DFT results

Within B1WC, Ge2H7NS [Cc] is found to have a calculated band gap of 3.93 eV.
Within HISS, ordered CoPdGe₀.₅Si₀.₅ [P4mm] (remark: doubtful) is found to have a volume of 14.8 Å³/atom.
Fe2Co [P-3m1] was studied in TM, where its net moment equals 2.30 μB/atom.
VFeCoNi [Pmmm] was studied in r2SCAN (remark: doubtful), where its orbital moment of the most magnetic element equals 0.048 μB, its Poisson's ratio (Hill average) equals 0.248, its longitudinal speed of sound in a polycrystal equals 6.330 km/s, its transverse speed of sound in a polycrystal equals 3.662 km/s and its elastic Debye temperature equals 539.4 K.
Within r2SCAN+rVV10+SOC, YZnPb [P6₃/mmc] (-0.75% isotropic strain within the (112̄0) plane) is found to have a volume of 23.3 Å³/atom.
MgZrTe₂ [P6₃/mmc] (P = 2 GPa) was studied in HSE06, where its calculated band gap equals 0.49 eV.
Within r2SCAN, Ag₂MgSiO₄ [I4̄] (P = 8 GPa) (remark: doubtful) is found to have a hole mass (harmonic mean over directions) of 2.506 m_e.
NbSnPtS₆ [P3m1] (P = 2 GPa) was studied in rev-vdW-DF2, where its density of states within about 0.2 eV of the Fermi level equals 0.271 states/eV per atom.
In experiments on YTaO4 (P2/c), the formation enthalpy is -2067 kJ/mol, or -3.571 eV/atom (M' monoclinic, powder, 298 K, oxide melt solution calorimetry with literature oxide enthalpies). Within SevenNet-0+D3(BJ) (machine-learned potential), M'-type YTaO₄ is found to have an energy of formation of -3.35 eV/atom.
PdCu₂Al₃ [P4/mmm] (+0.8% isotropic strain within the (001) plane) was studied in r2SCAN, where its volume equals 13.5 Å³/atom.
Fe₂Ru₉Cu [P4/mmm] (-1.5% isotropic strain within the (001) plane) was studied in LDA, where its density of states within about 0.4 eV of the Fermi level equals 1.141 states/eV per atom and its largest spin moment on one atom equals 0.000 μB.
Within HSEsol, PtPdCuGa [P4mm] is found to have a volume of 13.6 Å³/atom.